Simulation summary

neodymium tantalate in P2/c, monoclinic, +2% biaxial strain in (010), no Poisson relaxation by GGA-PBEsol (remark: doubtful) → energy relative to the unstrained structure 11.98 meV atom⁻¹
TaPbSe2 in P-6m2, -3% uniaxial strain along [11-20] by PET-MAD-S 1.6 (machine-learned potential) → volume 24.3 Å³ per atom; vs lab value: unstrained TaPbSe2 (P-6m2): volume 23.96 Å³/atom (diffraction)
hcp silver in P6_3/mmc, hexagonal by GGA-PBEsol (remark: without LO-TO splitting) → ω_max(Γ) 177 1/cm
LiBe2SiGe in P4/nmm, tetragonal by GGA-PBE → volume 14.2 Å³ per atom
Pb2Si3Ge5 in R3m, rhombohedral by GGA-PBE → volume 26.1 Å³ per atom
TaSbO5 in I4mm, tetragonal by GGA-PBEsol (remark: without LO-TO splitting) → ω_max(Γ) 992 1/cm
SrMgS2 in P4/mmm, tetragonal by HSE → calculated band gap Eg 2.52 eV
HfZrN2 in P4/nmm, tetragonal, -3.6% biaxial strain in (110), no Poisson relaxation by GGA-PBEsol → average distance from each atom to its closest neighbor 2.167 Å, smallest first-neighbour distance of zirconium 2.178 Å, longest Zr–neighbour distance in the first coordination sphere 2.259 Å
SrAl2Si2 in P-3m1, trigonal, +2% axial strain along [0001] at fixed cross-section by GGA-PBEsol → DOS near EF (about ±0.2 eV) 0.142 states/eV per atom, energy relative to the unstrained structure 2.679 meV atom⁻¹, uniaxial stress (tension positive) 1.965 GPa
B2 WMo, -4.5% axial strain along [111] at fixed cross-section by GGA-PBEsol → minimum optical phonon frequency ω_min at the Γ point (imaginary modes negative) 195.4 1/cm
Cd4HfSnO8 in P2/m, monoclinic, (010) biaxial strain, ε = +0.5% by GGA-PBEsol → electron effective mass 0.16 m_e
NbVW2 in P2/m, monoclinic by SCAN → calculated band gap Eg 0.00 eV
Y3Sc2InSb6 in P3m1, trigonal by GGA-PBEsol → DOS near EF (about ±0.4 eV) 0.347 states/eV per atom, shear modulus (VRH average) 28.35 GPa, Hill Young's modulus EH 74.19 GPa, elastic constant C11 104.0 GPa, elastic constant C12 36.47 GPa, elastic constant C13 52.69 GPa
PbZnSSe in Pmm2, orthorhombic by r²SCAN → D_calc 5.638 g/cm^3, average distance from each atom to its closest neighbor 2.522 Å, a-axis length 4.065 Å, lattice parameter b 4.262 Å, c-axis lattice parameter 6.521 Å, avg. NN distance at the Zn site (4 neighbors) 2.435 Å
NbSi2 in Fm-3m by GGA-PBE (remark: doubtful) → DOS near EF (about ±0.2 eV) 0.857 states/eV per atom
AlB2-type zirconium diboride by TPSS → DOS near EF (about ±0.2 eV) 0.105 states/eV per atom
Sr2Ga3Al5 in P2, -1.2% uniaxial strain along [001] by PET-MAD-S 1.6 (machine-learned potential) → volume 21.4 Å³ per atom
YTaCu2Si4 in P4mm, tetragonal, (110) biaxial strain, ε = +1.6% by GGA-PBEsol → volume 15.9 Å³ per atom
In5AlPSb5 in Cm by MACE-MPA-0 (machine-learned potential) → elastic-constant Debye temperature TD 196.9 K
NaCl-type hafnium carbide by optB88-vdW → Poisson's ratio νH in the Hill approximation 0.194, polycrystalline longitudinal sound velocity 6.256 km/s, polycrystalline shear wave velocity 3.855 km/s, elastic-constant Debye temperature TD 544.9 K; vs lab value: Poisson's ratio 0.166 (ceramic), Debye temperature 553 K (from elastic constants, per gram-atom of alloy)
In3GaSe4 in P3m1, trigonal by r2SCAN+D4 (remark: doubtful: it includes the strain energy of another functional's geometry) → formation enthalpy -0.65 eV per atom
beta-Fe2PO5 in I4_1/amd, tetragonal, 10 GPa by r²SCAN → DOS near EF (about ±0.4 eV) 0.140 states/eV per atom, largest atomic spin magnetic moment 3.879 μB; vs lab value: Fe2PO5 (Pnma) at ambient pressure: ordered moment 4.22 μB (for Fe, the larger of two iron sites, at 12.1 K)
silver arsenide in P6_3cm, hexagonal by GGA-PBEsol → a-axis length 7.757 Å, c-axis lattice parameter 8.161 Å, D_calc 9.336 g/cm^3, average distance from each atom to its closest neighbor 2.677 Å, smallest first-neighbour distance of arsenic 2.639 Å, longest As–neighbour distance in the first coordination sphere 3.329 Å
cobalt in I4/mmm, tetragonal by EAM (force field) → volume 11.2 Å³ per atom; vs lab value: Co (Fm-3m): volume 11.17 Å³/atom (diffraction)